Eu5Sn2As6 (Pbam): theory against experiment

Volume. Calculations give 26.85 Å³/atom with r2SCAN+rVV10 and 28.9 Å³/atom with PBE+U. Measurements give 27.68 Å³/atom (150 K, diffraction).